* Co2AgAl3 intermetallic (Cm), at 1.5 GPa: GGA-PBE volume 13.5 Å³ per atom
* Ti4PtSi3 (titanium platinum silicide) (Pm), -3% uniaxial strain along [001]: GGA-PBE longest distance from Pt to its first shell of neighbours 2.792 Å, mean transverse strain 1.042 %
* MgZn4O5 (Imm2), +2.4% uniaxial strain along [010]: r²SCAN energy relative to the unstrained cell 2.200 meV/atom, uniaxial stress, positive in tension 2.541 GPa
* MgAg2 intermetallic (Immm), -1.5% uniaxial strain along [001]: DFT-LDA lattice constant a 3.023 Å, lattice constant b 3.822 Å, lattice constant c 8.584 Å, density 8.037 g/cm³, mean distance to the nearest neighbour 2.825 Å, shortest distance from Mg to its first shell of neighbours 2.825 Å
* TiCoCu2 intermetallic (P4mm): MACE-MPA-0 (machine-learned potential) shear modulus (Hill average) 39.28 GPa, Young's modulus (Hill average) 108.8 GPa, elastic constant C11 176.3 GPa, elastic constant C12 164.9 GPa, elastic constant C13 127.1 GPa, elastic constant C33 235.7 GPa
* MnFe3Sb8O16 (C222): PBE+U net moment 0.04 μB per atom
* TiSnS3Se (P3m1), -4.5% biaxial strain in the (0001) plane, other dimensions held: PBE+D3(BJ) mean distance to the nearest neighbour 2.474 Å, shortest distance from Se to its first shell of neighbours 2.547 Å, longest distance from Se to its first shell of neighbours 2.547 Å
* CoPtSi4 (cobalt platinum silicide) (I41/amd): MACE-MPA-0 (machine-learned potential) (remark: without LO-TO splitting) top optical phonon 365 cm⁻¹
* ZrSnSe4 (zirconium tin selenide) (Imma): MACE-MPA-0 (machine-learned potential) volume 28.2 Å³ per atom
* Al3PAs2 (P3m1): PET-OMAD-S (machine-learned potential) elastic constant C44 33.15 GPa, Poisson's ratio (Hill average) 0.277, Vickers hardness (empirical estimate) 5.708 GPa, longitudinal speed of sound in a polycrystal 6.107 km/s, transverse speed of sound in a polycrystal 3.392 km/s, elastic Debye temperature 401.1 K
* YNbO4 (yttrium niobium oxide) (Cmmm), at 6 GPa: LAK volume 13.1 Å³ per atom [experimental value: YNbO4 (C2/c) at ambient pressure: volume = 12.36 Å³/atom (diffraction)]
* CuAu-ordered Ga0.5Al0.5N: GW (G₀W₀@PBE) calculated band gap 4.31 eV
* c-Na3SbS4, -2% uniaxial strain along [111]: GGA-PBEsol lattice constant a 7.098 Å, density 2.964 g/cm³, mean distance to the nearest neighbour 2.551 Å, shortest distance from Na to its first shell of neighbours 2.878 Å, longest distance from Na to its first shell of neighbours 2.933 Å, mean transverse strain 0.919 % [experimental value: unstrained Na3SbS4 (I-43m): a = 7.191 Å (powder XRD)]
* Ag3Bi2SbSe6 (P-3m1), +3.6% shear strain between [1-100] and [0001]: GGA-PBE energy relative to the unstrained cell 1.924 meV/atom, shear stress 0.702 GPa
* ordered Cd0.5Zn0.5Te (R3m), -1.5% biaxial strain in the (0001) plane: AM05 energy relative to the unstrained cell 4.629 meV/atom, mean in-plane stress, positive in tension -1.266 GPa
* bct Sn (I4/mmm), started as I4/mmm: GGA-PBEsol volume 26.1 Å³ per atom [experimental value: volume = 29.51 Å³/atom (diffraction)]
* HfZrNi2Si4 (hafnium zirconium nickel silicide) (Pm), +3% biaxial strain in the (001) plane, other dimensions held: DFT-LDA mean distance to the nearest neighbour 2.466 Å, shortest distance from Ni to its first shell of neighbours 2.363 Å, longest distance from Ni to its first shell of neighbours 2.798 Å
* La2YAl3O9 (lanthanum yttrium aluminum oxide) (Cmmm): GGA-PBE energy of formation -3.24 eV per atom
* AsSI (Pnma), +2% biaxial strain in the (001) plane, other dimensions held: r²SCAN+D3(BJ) calculated smallest direct gap 1.832 eV
* AuTe2I (Pmma), +2.4% biaxial strain in the (001) plane: r²SCAN (remark: doubtful) density of states within about 0.2 eV of the Fermi level 0.117 states/eV per atom
* FeI2 (iron iodide), 2D slab: GGA-PBEsol work function 4.83 eV
* VNbC2 (vanadium niobium carbide) (R-3m): GGA-PBEsol calculated band gap 0.00 eV
* Ti2N2O (Cmc21): r²SCAN mean electron mass 0.91 electron masses
* AlAs (F-43m), on the lattice of AlP: GGA-PBE mean electronic relative permittivity 9.014, long-wavelength refractive index (mean over directions) 3.002, birefringence (extraordinary less ordinary index) 0.000 [experimental value: unstrained AlAs (sphalerite, F-43m): electronic permittivity = 8.16 (extrapolated to high frequency); unstrained AlAs (zincblende, F-43m): refractive index = 3.178 (298 K, at band-gap photon energy)]
* BaCaHf2O6 (barium calcium hafnium oxide) (P4/mmm): r²SCAN energy of formation -3.56 eV per atom
* Al6PAs3Sb2 (Pmm2), -1.2% uniaxial strain along [010]: DFT-LDA volume 23.9 Å³ per atom
* ZrW2Mo (P2/m): PW91 calculated band gap 0.00 eV
* MnFeNi (I4mm), -1.5% biaxial strain in the (001) plane: GGA-PBEsol (remark: doubtful: the cells may be in different spin or electronic states, so their differences needn't come from the stated change) net moment 0.21 μB per atom
* WHfO4 (tungsten hafnium oxide) (Cmmm), +2.4% biaxial strain in the (001) plane: MACE-MPA-0 (machine-learned potential) (remark: doubtful: it relaxed to a cell whose proportions differ from the given one's by over 8%) volume 13.0 Å³ per atom
* Pb3GeSn2 (P3m1), at 2 GPa: WC calculated band gap 0.00 eV
* Co21B6Ge2 (Fm-3m): GGA-PBE largest spin moment on one atom 1.710 μB
* Ga3NPAs (Imm2): PBEsol+D3(BJ) (remark: without LO-TO splitting) top optical phonon 465 cm⁻¹